With r2SCAN, we obtain for a (101̄1)-oriented surface of MgInGaO₄ [R3m, #160] a surface energy per unit area of 1.19 J m⁻².
Calculations on Al2SiTe [I-42d] (temperature: 300) with PBEsol yield a largest eigenvalue of the κl tensor at 300 K (Peierls–Boltzmann equation, DFT-PBEsol) of 14.26 W/(m·K), a directionally averaged isotopically pure lattice thermal conductivity κ_lat at 300 K from the Boltzmann transport equation with the PBEsol functional of 14.00 W/(m·K), a four-phonon scattering fraction for heat-carrying phonons at 300 K (BTE, PBEsol) of 11.0 %, a mean free path at which the normalised cumulative κph reaches 0.5 at 300 K in PBEsol BTE calculations of 212.1 nm, a phonon thermal conductivity in the a direction at 300 K from the BTE with PBEsol force constants of 14.26 W/(m·K) and a lattice thermal conductivity along the b axis at 300 K from the Boltzmann transport equation with PBEsol of 14.26 W/(m·K).
With G₀W₀@r²SCAN, we obtain for orthorhombic antiperovskite Sr₃SiO a G₀W₀ onset energy for fast impact ionization by hot electrons of 3.69 eV, a one-shot GW band gap adopted for the impact-ionization rate calculation of 0.95 eV, a G0W0 onset energy for rapid impact ionization by hot holes of 6.4 eV and a G0W0 electron lifetime at 15 eV above the CBM of 0.33 fs. Experimentally, it has a band gap of 0.84 eV (powder, diffuse reflectance).
Calculations on CaTeO₃ (calcium tellurite) [P2₁, #4] with Meep, on r²SCAN+rVV10 with the gap of HSE06 yield a flat-lens zone efficiency η under 532 nm illumination of 21.9 %.
With r2SCAN, we obtain for a (101)-oriented surface of HfTcB₂ [Pnma, #62] a work function of 3.44 eV.
With PBEsol, we obtain for orthorhombic nickel germanide a formation enthalpy of -0.37 eV/atom.
With G₀W₀@r²SCAN (with r²SCAN's spin-orbit coupling added), we obtain for BiRhO₃ [Pnma, #62] a calculated G0W0+SOC direct band gap of 1.45 eV and a calculated offset of the smallest direct gap above the band gap in G0W0 with SOC of 0.26 eV.
With Slack's formula on r²SCAN's elastic constants, we obtain for AlSiCN [P3m1, #156] a lattice thermal conductivity at 300 K from the Slack model of 128.9 W/(m·K).
Calculations on zinc-blende gallium arsenide [F4̄3m, #216] with ensemble Monte Carlo (on r²SCAN's valleys corrected by HSE06) yield a transient electron drift velocity averaged over the initial 50 nm at 100 kV/cm and 600 K of 4.27 10⁷ cm/s and an electron drift velocity vd (E = 100 kV/cm, T = 600 K) of 0.52 10⁷ cm/s.
With r²SCAN, with independent particles, we obtain for La₄As₃S [Cmmm, #65] (gap: HSE06, wavelength: 193, period: 100, width: 30, height: 150) a 193 nm refractive index (RI) of the film of 2.28 and a film extinction coefficient at 193 nm of 1.87.
With r²SCAN+rVV10, we obtain for Y₂HfS₅ [Pnma, #62] a mean atomic volume of 20.0 Å3/atom. Experimentally, Y2HfS5 (Pnma) has a volume of 19.96 Å³/atom (diffraction).
With r2SCAN, we obtain for FeCo4 [I4/m] a shear modulus of 71 GPa and a modulus of elasticity of 192 GPa.
Calculations on CdAl₄As₄Se [R3m, #160] with HSE06+D3 yield a mean atomic volume of 23.0 Å3/atom.
Calculations on NaAlO₂ (sodium aluminate) [Pna2₁, #33] with Boltzmann equation in r²SCAN yield a coherence fraction κC/(κP + κC) at 300 K from r2SCAN BTE calculations of 5.77 %, a κL,max/κL,min at 300 K (r2SCAN, BTE) of 1.42, a 300 K lattice thermal conductivity (LTC) in the lowest-κ direction from r2SCAN Boltzmann transport calculations of 7.53 W/(m·K), a mean relative phonon linewidth at 300 K (BTE, r2SCAN) of 1.76 % and a directionally averaged lattice contribution to the thermal conductivity at 300 K (DFT, r2SCAN) of 8.98 W/(m·K).
Calculations on the (210) surface of Y3AlC [Pm-3m] with r2SCAN yield a surface energy per unit area of 1.51 J m⁻².
Calculations on Mg2VO3 [P-3m1] (temperature: 300, mass of: V, mass: 24.3) with Boltzmann equation in r²SCAN, with V's mass set to 24.3 yield a mean relative phonon linewidth at 300 K (BTE, r2SCAN, one element's mass changed) of 0.48 %, a wave-like tunneling fraction of the lattice thermal conductivity at 300 K from the Boltzmann transport equation in r2SCAN with the mass of one element altered of 0.82 %, a four-phonon scattering fraction for heat-carrying modes at 300 K from the Boltzmann transport equation with r2SCAN and an altered atomic mass for one element of 9.5 % and a mean free path Λ50 at which the normalized cumulative κ_lat reaches 0.5 (r²SCAN BTE, one element's mass modified, T = 300 K) of 29.8 nm.
With r²SCAN+rVV10, we obtain for Ag2HgSiTe2Se2 [C2] a K0 of 35 GPa.
With r2SCAN, we obtain for ScCrC₂ [Pmmn, #59] a ρ of 4.87 g/cc, an energy above the convex hull of competing phases of 20 meV atom⁻¹, a cohesive energy per atom of 6.05 eV/atom and a density of states at the Fermi level of 0.18 per eV per atom.
Calculations on BaY₆Mg₂O₁₂ [P6̄, #174] with r2SCAN yield a calculated energy band gap of 3.82 eV.
Calculations on PbSb2O6-type manganese antimonate with r²SCAN+U yield a calculated smallest valence-to-conduction band separation at the same k-point of 2.06 eV and a calculated electronic band gap Eg with SOC included of 2.07 eV. In experiments on MnSb2O6 (P321), the band gap is 1.78 eV (nanostructure, photoacoustic spectroscopy).
With r²SCANh, we obtain for ordered Hf₀.₈₇₅Ti₀.₁₂₅O₂ [P1̄, #2] a mean atomic volume of 11.3 Å3/atom.
With r²SCAN+U, of the electrons alone, at long wavelengths, we obtain for Na₅Ca₃Sb₂O₁₀ [P1, #1] a birefringence Δn of 0.111 and a n of 1.860.
With HSE06, we obtain for SmZnPO [R3̄m, #166] (remark: 4f levels left out) a calculated energy band gap of 2.03 eV.
With HSE06, we obtain for YAlTeO₆ [P3̄1c, #163] a lattice contribution to the thermal conductivity at 300 K, maximum over all directions (Boltzmann transport, HSE06) of 12.70 W/(m·K).